Simulation summary

## Ag2CuRu [I-4m2]
DFT-LDA results
density of states within about 0.2 eV of the Fermi level: 1.205 states/eV per atom
mean Fermi velocity: 1.611 10⁵ m/s
spin polarisation near the Fermi level: -44.50 %
largest spin moment on one atom: 0.958 μB

## ordered Cs0.5K0.5Br [R-3m], at 2 gigapascals
r2SCAN meta-GGA results
remark: without LO-TO splitting
highest zone-center phonon: 143 cm⁻¹

## Cu3Sn [P63/mmc], +1% biaxial strain in the (0001) plane
r2SCAN meta-GGA results
calculated band gap: 0.00 eV
observed: unstrained Cu3Sn (Cmcm): band gap = 0 eV (metallic, no gap)

## Cs2AlBr5 [P4/mmm]
HSE06 hybrid DFT results
density: 3.608 g/cm³
mean distance to the nearest neighbour: 2.830 Å
lattice constant a: 7.758 Å
lattice constant c: 5.294 Å
mean distance from the Br site to its first shell of neighbours: 2.528 Å

## beta-cristobalite-type GeO2 [I-42d]
r2SCAN meta-GGA results
volume: 16.1 Å³ per atom
observed: GeO2 (P42/mnm): volume = 9.23 Å³/atom (diffraction)

## Ba4SiGeO4Se4 [Pm]
r2SCAN meta-GGA results
volume: 23.6 Å³ per atom

## Pt2ZnCu5 [I4/mmm]
DFT (PBEsol) results
formation energy: -0.23 eV per atom

## TaHfRu6 [P4/mmm]
DFT (PBEsol) results
bulk modulus: 278 GPa

## CdHg5Te6 [P31m]
Stillinger-Weber (force field) results
transverse speed of sound in a polycrystal: 1.407 km/s
elastic Debye temperature: 145.6 K

## ordered AlP0.4As0.6 [I-4m2]
r2SCAN meta-GGA results
volume: 21.9 Å³ per atom

## GeSb2S2Te2 [R3m]
optB88-vdW results
remark: without LO-TO splitting
highest zone-center phonon: 237 cm⁻¹

## LiAlS2 [P-4m2]
PET-OMAD-S (machine-learned potential) results
shear modulus (Hill average): 20.60 GPa
Young's modulus (Hill average): 54.30 GPa
elastic constant C11: 107.7 GPa
elastic constant C12: 17.12 GPa
elastic constant C13: 34.11 GPa
elastic constant C33: 66.03 GPa